We ran r2SCAN+rVV10 on Li3B13N14 (Pm, no. 6) and found that its ρ is 2.26 g/cm3, its energy above the convex hull of competing phases is 53 meV/atom and its cohesive energy is 6.40 eV per atom.
When LaPa3N4 (Cmmm) is calculated with r2SCAN, the theoretical band-gap energy is 0.0 eV.
We ran r2SCAN on the Zr-Mn-Al compound ZrMnAl (Imma, no. 74) and found that its magnetic moment is 0.8 μ_B/atom.
When barium platinum telluride (Ba6Pt5Te11) (C2/m, no. 12) is calculated with r2SCAN, the mean atomic volume is 34 Å³/atom.
We ran r2SCAN+rVV10 on the Rh-Pb-Bi compound Rh3Pb3Bi4 (I4/mcm, no. 140) and found that its formation energy per atom is -0.1 eV per atom.
When magnesium hafnium nitride (Mg5Hf13N16) (P2/m, no. 10) is calculated with r2SCAN, the magnetic moment is 0.0 μ_B/atom.
We ran r2SCAN on Ba3PdRu2O9 (P63/mmc) and found that its magnetic moment is 0.0 μ_B/atom.
When strontium calcium ruthenium oxide (Sr2Ca2Ru2O9) (P321, no. 150) is calculated with HSE06, the theoretical band-gap energy is 2.8 eV.
When chalcopyrite ZnGeP2 is calculated with HSE06, the magnetic moment is 0.0 μ_B/atom.
We ran r2SCAN on copper palladium molybdenum telluride (Cu2PdMoTe4) (P-42m, no. 111) and found that its magnetic moment is 0.0 μ_B/atom.
We ran r2SCAN+rVV10 on rubidium zirconium iodide (Rb3Zr2I7) (P-1, no. 2) and found that its area-weighted mean surface energy from the Wulff construction is 0.18 J/m², its fractional area of the dominant set of symmetry-equivalent faces on the Wulff polyhedron is 52 %, its flatness of the equilibrium crystal habit is 2.17, its Wulff shape elongation is 1.4, its degree of sphericity of the equilibrium crystal habit is 0.76 and its energy of formation of a 5 nm nanocrystal is -1.283 eV per atom.
We ran r2SCAN on zirconium iron silicide (ZrFeSi2) (Pbam, no. 55) and found that its formation energy per atom is -0.6 eV per atom.
We ran r2SCAN+rVV10 on Sr3GeO (Pnma) and found that its ρ is 4.59 g/cm3, its energy above the convex hull of competing phases is -22 meV/atom and its cohesive energy is 4.19 eV per atom.
We ran r2SCAN on a (110) slab of Hf-Ni-Zn compound HfNi4Zn (F-43m, no. 216) (spin-restricted) and found that its specific surface energy is 2.3 J/m².
We ran the study of adsorption in HSE06 (starting from r2SCAN's structures) on a (001) slab of Ta-W-Au compound TaWAu (P4/mmm, no. 123) and found that its H adsorption energy (HSE06) is -0.20 eV.
We ran r2SCAN on Ba2Gd3Bi3TeO13 (C2/m, no. 12) and found that its ρ is 5.75 g/cm3, its energy above the convex hull of competing phases is 93 meV/atom and its cohesive energy is 5.22 eV per atom.
Experimentally, Li2HfO3 (monoclinic, C2/c) has a formation enthalpy of -1774 kJ/mol, or -3.0644 eV/atom (298 K). We ran r2SCAN on Li2HfO3 (C2/m) and found that its formation energy per atom is -3.0 eV per atom.
When a (110) slab of manganese aluminum silicide (MnAlSi) (P4/nmm, no. 129) is calculated with r2SCAN, the vacuum work function is 4.1 eV.
Experimentally, CaF2 (Fm-3m) has a surface energy of 0.45 J/m² (experimental). When the (110) surface of CaF2 (P42/mnm) is calculated with r2SCAN, the specific surface energy is 0.6 J/m².
When AgPH2S (P21/c) is calculated with HSE06, the theoretical E_g (direct) is 3.21 eV.
We ran r2SCAN on copper antimonide (Cu2Sb) (P4/nmm, no. 129) and found that its B_0 is 102 GPa.
When the Fe-Ni-Al compound FeNi6Al (Fm-3m, no. 225) is calculated with r2SCAN, the B_0 is 207 GPa.
Measurements on MnS (F-43m) find a volume of 21.95 Å³/atom (diffraction). When β-MnS is calculated with r2SCAN+rVV10, the mean atomic volume is 21 Å³/atom.
When Nd4C3O4 (P-1, no. 2) is calculated with r2SCAN (remark: 4f levels left out), the theoretical E_g (direct) is 1.92 eV.